DFT results

scheelite-type SrMoO4 [I41/a] | r2SCAN+rVV10 | atomic volume: 14.4 Å3/atom; vs measured: volume = 14.59 Å³/atom (diffraction)
Bi3FeMo2O12 [C2/c] | r²SCAN | atomic volume: 13.8 Å3/atom
orthorhombic CoP | BLYP | atomic volume: 12.3 Å3/atom; vs measured: volume = 11.66 Å³/atom (diffraction)
ThOS [#129] | HSE06+D3 | atomic volume: 17.1 Å3/atom; vs measured: volume = 17.62 Å³/atom (100 K, diffraction)